Task: estimate the GW (G0W0 from PBE) result for Ga2AlAs3 in I-4m2 ((001) plane strained biaxially by +2%).
Answer: calculated smallest direct gap 1.069 eV

Task: estimate the vdW-DF result for In2Ga2SSe3 in P3m1.
Answer: hole mass (harmonic mean over directions) 0.244 m_e

Task: estimate the PET-MAD-S 1.6 (machine-learned potential) result for WGe2SiO8 in Cmm2.
Answer: lowest optical phonon at the zone centre (negative if imaginary) 164.0 cm⁻¹

Q: What does GGA-PBEsol give for Ti2O3 in R-3c (fixed Fe2O3 cell) (remark: doubtful)?
A: The density of states within about 0.2 eV of the Fermi level is 0.322 states/eV per atom.

Q: What does PBE+D2 give for ZrNb2H4 in I41/a?
A: The density of states within about 0.4 eV of the Fermi level is 0.444 states/eV per atom.

Task: estimate the r2SCAN+D3(BJ) result for Hf3ZrS5Se3 in Cm ((100) plane strained biaxially by -1%).
Answer: lattice constant a 25.01 Å, lattice constant b 3.647 Å, lattice constant c 6.312 Å, density 6.094 g/cm³, mean distance to the nearest neighbour 2.565 Å and shortest distance from Zr to its first shell of neighbours 2.547 Å

Q: What does LDA give for Hf4Ni7Ge6 in Im-3m (remark: doubtful: it includes the strain energy of another functional's geometry)?
A: The formation energy is -0.66 eV per atom.

Q: What does GGA-PBEsol give for β-tin Ge?
A: The density is 6.568 g/cm³, the mean distance to the nearest neighbour is 2.659 Å, the lattice constant a is 5.131 Å, the lattice constant c is 2.790 Å and the shortest distance from Ge to another atom is 2.659 Å.
In experiments on Ge (diamond, Fd-3m), the density is 5.3 g/cm³ (300 K).

Task: estimate the optB88-vdW result for SiSSe in P3m1.
Answer: elastic constant C33 37.05 GPa, elastic constant C44 10.25 GPa and Poisson's ratio (Hill average) 0.235

Q: What does GGA-PBEsol give for MgSnAs2 in R3m (-1.5% axial strain in the [0001] direction) (remark: doubtful)?
A: The density of states within about 0.2 eV of the Fermi level is 0.067 states/eV per atom.

Q: What does HSE06 give for a sheet of Cd2AsI (remark: doubtful)?
A: The ionization potential is 4.59 eV.

Q: What does GGA-PBEsol give for Ti3Al5 in Pmmm (+1% uniaxial strain along [100])?
A: The volume is 15.7 Å³ per atom.

Task: estimate the GGA-PBEsol result for TaTi2VSi4 in Pmm2.
Answer: volume 14.2 Å³ per atom

Q: What does r2SCAN+rVV10 give for HfTaNi6 in P-6m2?
A: The calculated band gap is 0.00 eV.

Q: What does r2SCAN+rVV10 give for PbCdS2 in P-6m2?
A: The volume is 31.3 Å³ per atom.

Task: estimate the r²SCAN result for AlGaSe3 in C2/m.
Answer: calculated band gap 0.28 eV

Task: estimate the SevenNet-l3i5 (machine-learned potential) result for novgorodovaite (CaCH2O3Cl) ((001) plane strained biaxially by +1%).
Answer: volume 12.5 Å³ per atom
As measured, unstrained CaCH2O3Cl (C2/m) has a volume of 11.88 Å³/atom (diffraction).

Q: What does GGA-PBE give for tetragonal WSi2 in I4/mmm ((100) plane strained biaxially by -1.5%)?
A: The lowest optical phonon at the zone centre (negative if imaginary) is 261.0 cm⁻¹.

Q: What does MACE-MPA-0 (machine-learned potential) give for Rh5PtB6 in R32?
A: The bulk modulus is 285 GPa.

Q: What does r²SCAN give for LiPdGa2 in P4/mmm (P4/mmm atomic arrangement with 33% mixed pairs)?
A: The density is 7.312 g/cm³ and the mean distance to the nearest neighbour is 2.658 Å.

Task: estimate the r²SCAN result for In2GaAs3 in I-4m2.
Answer: elastic constant C11 112.1 GPa, elastic constant C12 24.75 GPa, elastic constant C13 46.19 GPa and elastic constant C33 92.58 GPa

Q: What does PBE+D3(BJ) give for CaSnO3 in R-3 (at 9 GPa) (remark: doubtful)?
A: The hole mass (harmonic mean over directions) is 2.124 m_e.

Task: estimate the MACE-MPA-0 (machine-learned potential) result for BaSrRu2O6 in P4/mmm ((100) plane strained biaxially by -1.5%).
Answer: volume 12.9 Å³ per atom

Task: estimate the MACE-MPA-0 (machine-learned potential) result for SnGeSi2O8 in C2 ((010) plane strained biaxially by -2%).
Answer: volume 16.2 Å³ per atom

Q: What does PET-OMat-S (machine-learned potential) give for TiO2 in P42/mnm (on the lattice of SnO2)?
A: The elastic constant C44 is 75.36 GPa, the Poisson's ratio (Hill average) is 0.160, the longitudinal speed of sound in a polycrystal is 6.958 km/s, the transverse speed of sound in a polycrystal is 4.426 km/s and the elastic Debye temperature is 622.1 K.
In experiments on unstrained TiO2 (rutile, P42/mnm), the C44 is 125 GPa (single crystal, 293 K), the Poisson's ratio is 0.28, the longitudinal speed of sound is 9.26 km/s (polycrystal, Hill average from single-crystal data), the transverse speed of sound is 5.14 km/s (polycrystal) and the Debye temperature is 752 K (350 to 700 K, calorimetric, average from high-temperature heat capacity, heat capacity Debye fit).

Task: estimate the GGA-PBE result for a 2D sheet of GeS (remark: doubtful: it relaxed to a cell whose proportions differ from the given one's by over 8%).
Answer: lowest optical phonon at the zone centre (negative if imaginary) 87.58 cm⁻¹

Task: estimate the r²SCAN result for LiSb in P4/mmm.
Answer: elastic constant C13 12.23 GPa, elastic constant C33 76.25 GPa, elastic constant C44 4.02 GPa, Poisson's ratio (Hill average) 0.330, longitudinal speed of sound in a polycrystal 3.647 km/s and transverse speed of sound in a polycrystal 1.837 km/s

Task: estimate the r²SCAN result for hexagonal close-packed Lu (-2.25% axial strain in the [0001] direction) (remark: doubtful).
Answer: energy relative to the unstrained cell 5.475 meV/atom

Task: estimate the MACE-MPA-0 (machine-learned potential) result for MnFe2Co2 in Fmmm (remark: doubtful: it relaxed to a cell whose proportions differ from the given one's by over 8%).
Answer: bulk modulus 158 GPa

Task: estimate the PBE+D3(BJ) result for LiHgB2C2 in P-3m1 (at 2 GPa).
Answer: volume 10.0 Å³ per atom

Q: What does GGA-PBE give for ScBi2FeO6 in R3?
A: The hole mass (harmonic mean over directions) is 3.357 m_e and the largest spin moment on one atom is 3.928 μB.

Q: What does LDA give for L10 MnIr in P4/mmm (remark: doubtful: it includes the strain energy of another functional's geometry)?
A: The formation energy is -0.08 eV per atom.